Computed values

At the DFT-PBE level, SnCo₂Tm₆ (Immm) shows a volume of 24.0 Å³/atom. At the PET-OMat-S+D3(BJ) (machine-learned potential) level, GaIn₂AsSb₂ (P3m1) shows a volume of 30.8 Å³/atom. At the DFT (LDA) level, PtCoFe (C2/m) ((100) plane strained biaxially by +3%) shows a volume of 12.6 Å³/atom. At the DFT (LDA) level, gray antimony (Sb) shows a volume of 29.8 Å³/atom. Experiment gives it a volume of 29.99 Å³/atom (78 K, diffraction). According to PBE+D3(BJ), ZrS₂ (P3̄m1) has a volume of 21.8 Å³/atom. According to SevenNet-0 (machine-learned potential), HfCdCu₂O₄ (I4mm) has a volume of 12.2 Å³/atom. According to DFT-PBEsol, RuCuAl2 (P4/mmm) has a volume of 13.1 Å³/atom. At the DFT-PBE level, MoTi₄CAs₄ (P3m1) (remark: doubtful) shows a volume of 15.6 Å³/atom. At the PBE+D4 level, Sr (Im3̄m) shows a volume of 55.7 Å³/atom. Experiment gives Sr (Fm-3m) a volume of 56.32 Å³/atom (diffraction). At the DFT-r2SCAN level, GaScP₂O₈ (P4̄) ((001) plane strained biaxially by +2%) shows a volume of 17.5 Å³/atom. According to DFT-r2SCAN, Al₇Pt₄Ir (P2/m) has a volume of 17.1 Å³/atom. According to MACE-MPA-0 (machine-learned potential), AlGa₃In₂N₆ (Cm) ((100) plane strained biaxially by +1.5%) has a volume of 13.1 Å³/atom.